As measured, MgS (Fm-3m) has a volume of 17.61 Å³/atom (diffraction). We ran LDA on magnesium sulfide (space group P6₃mc) and found that its mean atomic volume is 22.4 A^3/atom.
We ran PBEsol on Y₃AgAu₂Cu₃In₃ (space group Imm2) and found that its bulk modulus B_0 is 99 GPa.
We ran r²SCAN on CdTl₄P₄S (space group R3m) (remark: without LO-TO splitting) and found that its highest optical phonon frequency at Γ is 307 1/cm.
When NiIn2 (space group Fm-3m) is calculated with HISS, the mean atomic volume is 19.2 A^3/atom.
We ran LDA on TiNbGa₂As₂ (space group P4mm) and found that its calculated bandgap energy is 0.00 eV.
We ran PBEsol on elpasolite Cs2LiLaCl6 (space group Fm-3m) and found that its min. optical phonon freq. at Γ (imag. as negative) is 17.86 1/cm.
We ran PBEsol on ordered HgS₀.₈₇₅Se₀.₁₂₅ (space group P3m1) and found that its formation energy is -0.20 eV per atom.
When RbKAgSb (space group Ama2) is calculated with MACE-MPA-0 (machine-learned potential), the formation energy is -0.40 eV per atom.
We ran optPBE-vdW on Zn2AsBr (space group I-42d) and found that its electron band mass is 0.10 m_e.
When WPtCu (space group P4/nmm) ((110)-plane biaxial strain: +2%) is calculated with WC, the mean atomic volume is 14.3 A^3/atom.
We ran LDA on GaAl₂BSb₄ (space group Pm) and found that its m_h* (harmonic average over directions) is 0.138 m_e and its highest Γ-point phonon frequency of the simulation cell is 530.8 1/cm.
When SrHfIrAl (space group F4̄3m) is calculated with BEEF-vdW, the mean atomic volume is 19.6 A^3/atom.